| Compound | Symmetry | Case | Functional | Remark | Result | experimental value |
|---|---|---|---|---|---|---|
| GdFeO3-type BaZrS3 | - | - | r2SCANh | - | electronic dielectric constant 7.58 | - |
| γ-tungsten oxide (W18O49) | - | - | revPBE | - | heat of formation -2.0 eV/atom | formation enthalpy -13800 kJ/mol (monoclinic) |
| monazite-type PbCrO4 | - | - | r2SCANh | - | volume 15 A^3/atom | volume 14.62 Å³/atom (diffraction) |
| cubic V3Si | - | - | PBE0 | - | μ_spin(V) 0.00 Bohr magnetons | - |
| zinc-blende ZnSe | F-43m | - | HSE06+D3 | - | C33 92.9 GPa; C44 41.8 GPa; C66 41.8 GPa | C44 44.05 GPa (cubic, single crystal, 298 K, constant E) |
| Li4GeS4 | Pnma | on the r2SCAN structure | PBE0 | - | computed bandgap energy 4.3 eV | band gap 4.13 eV (orthorhombic) |
| Ba | Im-3m | - | r2SCAN+rVV10 | - | bulk modulus 9 GPa | bulk modulus 9.81 GPa |
| FeGe(OH)6 | P1, #1 | - | RPBE | in the model cell's axes, which needn't be the real crystal's | C11 109 GPa; C12 26.9 GPa; C13 31.0 GPa; C33 115 GPa; C44 33.1 GPa; C66 32.8 GPa | - |
| α-Ti3SiC2 | - | - | DFT-r2SCAN | - | heat of formation -0.9 eV/atom | - |
| Nb5Ga3 | I4/mcm, #140 | - | DFT-PBEsol | - | lattice parameter along the a axis 10.246 angstrom | a = 10.32, c = 5.06 Å (W5Si3 type) |
| tausonite (SrTiO3) | - | - | optB86b-vdW | - | C33 340 GPa; C44 115 GPa; C66 115 GPa | C44 125 GPa (cubic perovskite, resonant ultrasound spectroscopy) |
| GdAlO3 perovskite | Pnma, #62 | - | LAK | - | volume 11 A^3/atom | volume 10.38 Å³/atom (295 K, diffraction) |
| CsPbI2Br | Pnma, #62 | - | vdW-DF2 | - | computed bandgap energy 2.0 eV | - |
| 211 MAX phase V2AlC | - | - | LAK | - | heat of formation -0.5 eV/atom | formation enthalpy -188.3 kJ/mol (298 K, from measured equilibrium temperature) |
| α-Co2Si | - | - | DFT-PBEsol | - | magnetic moment per atom 0.1 μB/atom | - |
| NaH3Se2O6 | P2_1/c, #14 | - | revPBE | it relaxed far from the starting structure | volume 15 A^3/atom | - |
| lacunar spinel GaNb4S8 | - | - | r2SCAN+D4 | - | magnetic moment per atom 0.0 μB/atom | - |
| A15 Zr3Au | - | - | optB86b-vdW | - | lattice parameter along the a axis 5.478 angstrom | a = 5.486 Å (diffraction) |
| HoPO4 | I41/amd | - | vdW-DF2 | - | C33 340 GPa; C44 71.8 GPa; C66 19.2 GPa | - |
| Mn2SiO4 | Pnma | - | PBE+D3 | D3 may have made this false | μ_spin(Mn) 4.11 Bohr magnetons | ordered moment 4.33 μB (tephroite, single crystal, for Mn, 20 K, M2 site, antiferromagnetic component, in applied magnetic field, polarized neutron diffraction) |
| demicheleite-(Cl) (BiSCl) | Pnma | on the r2SCAN+rVV10 structure | LC-ωPBE | - | computed bandgap energy 7.0 eV | band gap 1.89 eV (SbSI type) |
| VCl3 | R-3 | - | DFT-r2SCAN | - | μ_spin(V) 1.74 Bohr magnetons | - |
| beta-AgI | P63mc | - | rVV10 | - | C33 41.0 GPa; C44 3.3 GPa; C66 3.9 GPa | C33 35.4 GPa (wurtzite, 298 K), C44 3.73 GPa (β, single crystal, 298 K, constant electric field), C66 3.99 GPa (wurtzite, 298 K) |
| SrGa2O4 | P2_1/c, #14 | - | DFT-PBE | - | volume 15 A^3/atom | volume 14.42 Å³/atom (diffraction) |